Task: estimate the r2SCAN meta-GGA result for Ni7Si3 in C2/m.
Answer: heat of formation -0.46 eV/atom

Task: estimate the r2SCAN+rVV10 result for the (10-12) surface of Sc3Hf2Sb3 in P63/mcm.
Answer: WF 3.76 eV

Q: What does r2SCAN meta-GGA give for a (331)-oriented surface of Tm4NiHg in F-43m (no spin)?
A: The surface energy is 1.28 J/m².

Q: What does HSE06 hybrid DFT give for CdZn3S4 in I-42m?
A: The computed energy gap is 2.99 eV.
When Cd0.25Zn0.75S (alloy, P63mc) is measured, the band gap is 3.2 eV (film, optical absorption).

Q: What does r2SCAN+rVV10 give for trigonal FeGa2S4?
A: The maximum magnetic moment on an individual atom is 3.43 μ_B, the spontaneous magnetization is 0.00 T and the energy of the lowest non-ferromagnetic order relative to the ferromagnetic state is -10 meV per magnetic atom.

Task: estimate the perturbation theory (r2SCAN) result for ZnBe2Te3 in Imm2 (temperature: 600, bands: hse06, carriers: holes, doping: 19).
Answer: ε_∞ (AMSET input) 7.2

Q: What does Meep, on r2SCAN with the gap of HSE06 give for Gd2ZrO5 in Cmcm?
A: The WGP ER (λ = 193 nm) is 8.7 dB and the wire grid polarizer transmission (193 nm) is 44 %.

Q: What does TASK give for alpha-Sr3(PO4)2 in R-3m?
A: The computed energy gap is 7.87 eV.